{"compound": "NbSiC2", "space_group": "P3m1", "method": "MACE-MPA-0 (machine-learned potential)", "remark": "without LO-TO splitting", "maximum zone-center phonon frequency (no LO-TO splitting) [cm⁻¹]": 713}
{"compound": "CoTiSn", "space_group": "P6₃/mmc, no. 194", "method": "GGA-PBE", "ρ [g cm⁻³]": 7.961, "mean NN distance [Å]": 2.628, "unit-cell parameter a [Å]": 4.431, "c lattice constant [Å]": 5.532, "avg. NN distance at the Co site (11 neighbors) [Å]": 2.787}
{"compound": "Pb₃Si₃C₄Ge₂", "space_group": "P3m1, no. 156", "system": "uniaxial [1-100] strain of -1%", "method": "rev-vdW-DF2", "cell volume per atom [A^3/atom]": 17.7}
{"compound": "gray selenium (Se)", "system": "+2% biaxial strain in (11-20), no Poisson relaxation", "method": "r2SCAN+D3(BJ)", "calculated VBM–CBM gap [eV]": 0.56, "expt.": "unstrained Se (P3121): band gap 1.8 eV (298 K)"}
{"compound": "Cd₇S₅Se₂", "space_group": "I-4m2, no. 119", "method": "PET-OMAD-S (machine-learned potential)", "remark": "without LO-TO splitting", "maximum zone-center phonon frequency (no LO-TO splitting) [cm⁻¹]": 280}
{"compound": "fluorite-type CoSi2", "space_group": "Fm-3m", "system": "+2.4% uniaxial strain along [111]", "method": "DFT-LDA", "density of states N(E) averaged over approximately EF ± 0.2 eV [states/eV per atom]": 0.337, "average electron speed at the Fermi level [10⁵ m/s]": 7.509, "energy difference ΔE with respect to the unstrained lattice [meV/atom]": 5.707, "σ (uniaxial, tension positive) [GPa]": 5.874}
{"compound": "SnCdSSe", "system": "two-dimensional (2D) nanosheet", "method": "HSE", "remark": "doubtful", "conduction band minimum below the vacuum level [eV]": 3.37}
{"compound": "Al₃P₂As", "space_group": "P3m1, no. 156", "system": "uniaxial [0001] strain of -1.5%", "method": "MS2", "cell volume per atom [A^3/atom]": 21.1}
{"compound": "WReS₂Se₂", "space_group": "P-6m2, no. 187", "method": "DFT-LDA", "density of states N(E) averaged over approximately EF ± 0.2 eV [states/eV per atom]": 0.483}
{"compound": "titanium orthosilicate", "space_group": "P2, no. 3", "method": "B3LYP", "calculated smallest direct gap [eV]": 6.014}
{"compound": "Li₄Rh₂ZnPb", "space_group": "R3m, no. 160", "method": "LAK", "remark": "doubtful: it includes the strain energy of another functional's geometry", "E_f [eV per atom]": -0.27}
{"compound": "HfZr₃S₈", "space_group": "I-42m, no. 121", "system": "under 0.5 GPa", "method": "GFN1-xTB (tight binding)", "remark": "doubtful", "effective mass of electrons [m0]": 1.90}
{"compound": "Ge₇C", "space_group": "P-43m, no. 215", "system": "biaxial ε∥ = -1.5%, (001) plane", "method": "GGA-PBEsol", "ρ [g cm⁻³]": 5.545, "mean NN distance [Å]": 2.215, "shortest C–X distance (X in the first shell) [Å]": 2.092, "first-shell C bond distance (max.) [Å]": 2.092, "perpendicular strain ε⊥ along the (001) normal [%]": 1.251}
{"compound": "VWSe₄", "system": "two-dimensional (2D) nanosheet", "method": "GGA-PBE", "density of states N(E) averaged over approximately EF ± 0.2 eV [states/eV per atom]": 0.597}
{"compound": "19H-silicon carbide", "system": "+2.4% biaxial strain in (0001), no Poisson relaxation", "method": "HSE06@PBE", "calculated smallest direct gap [eV]": 4.083, "expt.": "unstrained SiC (3C, F-43m): smallest direct gap 6.0 eV (298 K)"}
{"compound": "L11 CoPt", "space_group": "R-3m, no. 166", "system": "uniaxial [0001] strain of -3%", "method": "GGA-PBEsol", "unit-cell parameter a [Å]": 2.685, "c lattice constant [Å]": 12.36, "ρ [g cm⁻³]": 16.41, "mean NN distance [Å]": 2.578, "shortest Pt–X distance (X in the first shell) [Å]": 2.578, "first-shell Pt bond distance (max.) [Å]": 2.685, "expt.": "unstrained CoPt (P4/mmm): density 15.5 g/cm³"}
{"compound": "CdSbInS₄", "space_group": "I-4, no. 82", "method": "GGA-PBEsol", "effective mass of electrons [m0]": 0.59}
{"compound": "L10 MnNi", "space_group": "P4/mmm, no. 123", "system": "under 12 GPa", "method": "GGA-PBEsol", "remark": "doubtful: the run may have ended in a false, metastable or unconverged electronic or spin state", "density of states N(E) averaged over approximately EF ± 0.4 eV [states/eV per atom]": 0.924, "maximum local spin moment [μB]": 2.672}
{"compound": "W₃S₅Se", "system": "two-dimensional (2D) nanosheet", "method": "GFN1-xTB (tight binding)", "effective mass of electrons [m0]": 0.41}
{"compound": "Mo2S3Se", "space_group": "P21/m", "system": "+1.5% uniaxial strain along [010]", "method": "PBE+D3(BJ)", "remark": "doubtful", "effective mass of electrons [m0]": 0.89}
{"compound": "silicon diselenide", "space_group": "P3₁21, no. 152", "method": "PET-OMat-S+D3(BJ) (machine-learned potential)", "remark": "without LO-TO splitting", "maximum zone-center phonon frequency (no LO-TO splitting) [cm⁻¹]": 431, "expt.": "SiSe2 (bulk chain structure of edge-sharing tetrahedra, Ibam): highest zone-centre phonon 515 cm⁻¹ (Raman)"}
{"compound": "Na₂Sn₂O₅", "space_group": "P4/mmm, no. 123", "method": "SevenNet-l3i5 (machine-learned potential)", "E_f [eV per atom]": -1.49}
{"compound": "GeSSe", "system": "two-dimensional (2D) nanosheet, lattice fixed to that of HfSSe", "method": "DFT-LDA", "remark": "doubtful", "conduction band minimum below the vacuum level [eV]": 6.23}
{"compound": "GaAl5P2Sb4", "space_group": "Cm", "system": "+1.5% uniaxial strain along [010]", "method": "PET-OMat-S (machine-learned potential)", "energy difference ΔE with respect to the unstrained lattice [meV/atom]": 1.517, "σ (uniaxial, tension positive) [GPa]": 1.213}
{"compound": "GeSiCSn", "space_group": "Cm, no. 8", "system": "biaxial ε∥ = +1.5%, (100) plane", "method": "GGA-PBE", "calculated VBM–CBM gap [eV]": 0.00}
{"compound": "rock-salt scandium nitride", "space_group": "Fm-3m, no. 225", "system": "under +3.38% shear between [110] and [001]", "method": "PW91", "remark": "without LO-TO splitting", "maximum zone-center phonon frequency (no LO-TO splitting) [cm⁻¹]": 296, "expt.": "ScN (Fm-3m): highest zone-centre phonon 340.7 cm⁻¹ (film, spectroscopic ellipsometry)"}
{"compound": "WMo", "space_group": "Cmmm", "system": "+0.75% biaxial strain in the (010) plane", "method": "PET-OMAD-S (machine-learned potential)", "energy difference ΔE with respect to the unstrained lattice [meV/atom]": 2.287, "avg. in-plane stress (+ = tension) [GPa]": 3.062}
{"compound": "Ti₂Si₃C₅", "space_group": "P3m1, no. 156", "system": "under 4 GPa", "method": "MACE-MPA-0 (machine-learned potential)", "cell volume per atom [A^3/atom]": 11.3}
{"compound": "RuRhCo₂", "space_group": "P3m1, no. 156", "system": "biaxial ε∥ = +1.5%, (0001) plane", "method": "DFT-LDA", "cell volume per atom [A^3/atom]": 12.0}
{"compound": "BaSrZr₂O₆", "space_group": "Amm2, no. 38", "system": "biaxial ε∥ = -3%, (010) plane", "method": "GGA-PBE", "avg. in-plane stress (+ = tension) [GPa]": -9.872}
{"compound": "Gd2O3", "space_group": "P-4m2", "method": "GGA-PBEsol", "minimum optical phonon frequency ω_min at the Γ point (imaginary modes negative) [cm⁻¹]": 99.70}
{"compound": "In₂GaAlO₆", "space_group": "Cm, no. 8", "system": "biaxial ε∥ = +4.5%, (001) plane", "method": "HSE06@PBE", "calculated smallest direct gap [eV]": 3.024}